When the Ba-Au-Zn compound Ba5AuZn4 (space group P4/mmm, #123) (+1.5% uniaxial strain along [100], other dimensions held) is calculated with r²SCAN, the mean distance to the nearest neighbour is 3.516 Å, the shortest distance from Au to its first shell of neighbours is 3.484 Å and the longest distance from Au to its first shell of neighbours is 3.484 Å.
When CdIn2GeP4 (space group I-42m, #121) (on the lattice of CdIn2GeAs4) is calculated with TM, the theoretical band gap is 0.31 eV.
We ran optPBE-vdW on C6H11Cl3O2 (space group P21/c, #14) (at 4 GPa) and found that its volume is 8.7 Å³/atom. Experimentally, C6H11Cl3O2 (P21/c) at ambient pressure has a volume of 11.18 Å³/atom (203 K, diffraction).
We ran PBEsol on the zinc tin sulfide ZnSnS2 (space group Pmmm, #47) and found that its volume is 19.7 Å³/atom.
When DyGaH4F2 (space group I4/mmm, #139) is calculated with SevenNet-0 (machine-learned potential), the lowest optical phonon at the zone centre (negative if imaginary) is -362.9 cm⁻¹.
When the titanium sulfide TiS (space group I41md, #109) is calculated with MACE-MPA-0 (machine-learned potential), the shear modulus (Hill average) is 80.24 GPa, the Young's modulus (Hill average) is 207.2 GPa, the elastic constant C11 is 278.1 GPa, the elastic constant C12 is 138.2 GPa, the elastic constant C13 is 105.3 GPa and the elastic constant C33 is 241.2 GPa.
We ran r²SCAN on the Lu-Ni-Ga-Al compound LuNi4Ga2Al (space group R-3m, #166) (+0.5% biaxial strain in the (10-10) plane) and found that its lattice constant a is 4.028 Å, its lattice constant c is 23.44 Å, its density is 8.673 g/cm³, its mean distance to the nearest neighbour is 2.424 Å, its shortest distance from Ga to its first shell of neighbours is 2.376 Å and its longest distance from Ga to its first shell of neighbours is 3.139 Å.
When the Fe-Zn compound FeZn6 (space group Fm-3m, #225) (+3% biaxial strain in the (111) plane, other dimensions held) is calculated with PBEsol, the net moment is 0.17 μB/atom.
We ran rev-vdW-DF2 on the tantalum vanadium sulfide Ta2VS6 (space group P-31m, #162) and found that its net moment is 0.15 μB/atom.
We ran r²SCAN on the strontium calcium indium arsenide SrCa2In2As4 (space group P1, #1) (P1 order) and found that its mean electron mass is 0.32 m_e.
We ran PBEsol on the Ta-Ir-Cu-Al compound TaIrCuAl5 (space group P3m1, #156) and found that its volume is 15.5 Å³/atom.
We ran PBEsol on the lanthanum lutetium oxide LaLuO3 (space group P3m1, #156) and found that its mean electron mass is 1.07 m_e.
We ran r²SCAN on the Pd-Cu-Sn compound Pd3Cu3Sn2 (space group Pmmm, #47) and found that its density of states within about 0.2 eV of the Fermi level is 0.392 states/eV per atom, its shear modulus (Hill average) is 36.30 GPa, its Young's modulus (Hill average) is 100.7 GPa, its Poisson's ratio (Hill average) is 0.388, its longitudinal speed of sound in a polycrystal is 4.378 km/s and its transverse speed of sound in a polycrystal is 1.875 km/s.
We ran MACE-MPA-0 (machine-learned potential) on Mn4Fe2PtNi3 (space group P4mm) (remark: without LO-TO splitting) and found that its top optical phonon is 221 cm-1.
When TaNbN (space group P4/nmm) is calculated with LAK, the density of states within about 0.2 eV of the Fermi level is 0.539 states/eV per atom.
We ran PBEsol on the Cr-Co-Ga compound CrCo4Ga3 (space group P4/mmm, #123) and found that its lowest optical phonon at the zone centre (negative if imaginary) is 103.6 cm⁻¹.
We ran r²SCAN on the magnesium lead fluoride Mg2PbF6 (space group P-31m, #162) and found that its elastic constant C33 is 90.63 GPa, its elastic constant C44 is 40.93 GPa, its Poisson's ratio (Hill average) is 0.321, its longitudinal speed of sound in a polycrystal is 4.907 km/s, its transverse speed of sound in a polycrystal is 2.522 km/s and its elastic Debye temperature is 350.3 K.
When the Eu-Mn-Al-In compound EuMnAlIn2 (space group P4/mmm, #123) is calculated with r²SCAN (remark: doubtful), the volume is 24.2 Å³/atom.
When C2CdN2Se2 (space group P21/c, #14) is calculated with HSE06+D3(BJ), the mean electron mass is 0.87 m_e.
When MnNi3Pt (space group I4mm) (on the lattice of MnNi3Co) is calculated with HSEsol, the theoretical band gap is 0.00 eV.
We ran r²SCAN on the yttrium scandium nitride YScN2 (space group C2/m, #12) and found that its shortest distance from Y to its first shell of neighbours is 2.347 Å and its longest distance from Y to its first shell of neighbours is 2.429 Å.
When the nickel manganese titanium oxide NiMn2TiO6 (space group R3, #146) is calculated with HSE06, the volume is 10.1 Å³/atom.
We ran r2SCAN+rVV10 on MgAg2GeSe4 (space group P1, #1) and found that its onset of strong absorption (10 per μm) is 1.677 eV, its reflectance at 589 nm is 23.89 %, its refractive index at 589 nm is 2.704, its extinction coefficient at 589 nm is 0.702, its refractive index at 193 nm is 2.272 and its extinction coefficient at 193 nm is 1.825.
We ran SCAN+rVV10 on the Al-Mn-Cu compound Al4MnCu (space group P4/mmm, #123) (on the lattice of Ti4MnCu) and found that its net moment is 0.46 μB/atom.